Benchmark for K2NaInP2 (Ibam)

Volume: calculated: DFT (PBE) 28.08 Å³/atom; vdW-DF3-opt2 26.81 Å³/atom; HSE06 hybrid DFT 27.47 Å³/atom; r²SCAN+rVV10 26.86 Å³/atom; HSEsol 26.7 Å³/atom; r2SCAN meta-GGA 27.37 Å³/atom | lab: 27.34 Å³/atom (diffraction)